Calculated properties

DFT-HSE06 predicts that the (110) surface of CdSnSb<sub>2</sub> in I-42d (4.6 Å thin film) has a theoretical minimum direct band gap of 1.260 eV.

HSE12 gives the (010) surface of NaHgSe in C2/m (5.4 Å thin film) a theoretical minimum direct band gap of 3.072 eV.

DFT-PBEsol gives the (010) surface of InGa2AsSb2 in Cm (6.5 Å film) (remark: doubtful: the gap is so narrow that the bands may be crossed or inverted) a theoretical minimum direct band gap of 0.554 eV.

HISS gives SrAgP in P63/mmc a theoretical minimum direct band gap of 1.279 eV.

DFT-PBEsol predicts that the (11-20) surface of MgZn4S3Te2 in R3m (8.0 Å film) has a theoretical minimum direct band gap of 2.084 eV.

TASK gives Ca<sub>2</sub>MgO<sub>3</sub> in P-3m1 a theoretical minimum direct band gap of 6.230 eV.

DFT-PBEsol predicts that the (001) surface of alpha-AgVO<sub>3</sub> (5.3 Å thin film) has a theoretical minimum direct band gap of 1.946 eV.

SCAN+rVV10 gives LaNbO<sub>4</sub> in Cmc2<sub>1</sub> a theoretical minimum direct band gap of 3.751 eV. Measurements on LaNbO4 (monoclinic fergusonite, C2/c) find a band gap of 4.35 eV (powder, UV-vis diffuse reflectance).

DFT (LDA) predicts that the (010) surface of Mg<sub>5</sub>CdS<sub>6</sub> in C2/m (11.1 Å thin film) has a theoretical minimum direct band gap of 1.389 eV.

DFT-HSE06 gives a (001) slab of MgAs<sub>2</sub> (thickness of about 8 Å, with substitution of the outermost As by Bi) a theoretical minimum direct band gap of 1.627 eV.

DFT-HSE06 gives the (100) surface of BaZnP in C2/m (11.4 Å thin film) a theoretical minimum direct band gap of 1.044 eV.

r²SCAN+D4 gives the (010) surface of Cs2TeO2F4 in C2/m (6.3 Å film) a theoretical minimum direct band gap of 4.250 eV.

DFT-HSE06 gives the (100) surface of BaMgY<sub>2</sub>O<sub>5</sub> in Immm (7.5 Å thin film) a theoretical minimum direct band gap of 3.638 eV.

optB86b-vdW gives a two-dimensional structure of WMoS<sub>2</sub>Se<sub>2</sub> in P2/m (N = 2 layers) a theoretical minimum direct band gap of 1.620 eV. In experiments on WMoS2Se2 (alloy, P63/mmc), the optical gap is 1.74 eV (nanostructure, UV-Vis absorbance).

DFT (LDA) gives a two-dimensional structure of As<sub>2</sub>O<sub>3</sub> in C2 (N = 3 layers) a theoretical minimum direct band gap of 3.932 eV. When bulk As2O3 (monoclinic, P21/c) is measured, the band gap is 4.0 eV.

HSE06@PBE predicts that the (11-20) surface of CdHgS2 in R3m (6.2 Å film) has a theoretical minimum direct band gap of 2.145 eV.

mBEEF gives BaZnO2 in Pnma a theoretical minimum direct band gap of 3.150 eV.

N12 gives the (010) surface of NbVO<sub>5</sub> in P2<sub>1</sub>/m (5.5 Å thin film) a theoretical minimum direct band gap of 2.345 eV.

vdW-DF-cx predicts that a sheet of Ge2SeTe in R3m (1 layer) has a theoretical minimum direct band gap of 1.259 eV.

DFT-HSE06 predicts that the (11-20) surface of CdHgO<sub>2</sub> in R-3m (5.2 Å thin film) has a theoretical minimum direct band gap of 2.410 eV.

DFT-HSE06 predicts that the (100) surface of RbBi<sub>2</sub>Br<sub>7</sub> in P-1 (14.7 Å thin film) has a theoretical minimum direct band gap of 3.251 eV.

vdW-DF-cx gives the (101) surface of V<sub>2</sub>MoO<sub>6</sub> in P4<sub>2</sub>/mnm (8.1 Å thin film) (remark: doubtful: the gap is so narrow that the bands may be crossed or inverted) a theoretical minimum direct band gap of 0.088 eV.

DFT-HSE06 gives the (010) surface of MgCdZnTe<sub>3</sub> in Imm2 (6.7 Å thin film) a theoretical minimum direct band gap of 2.573 eV.

DFT-HSE06 gives the (100) surface of MgGa2GeN4 in I-42m (4.6 Å film) a theoretical minimum direct band gap of 0.273 eV.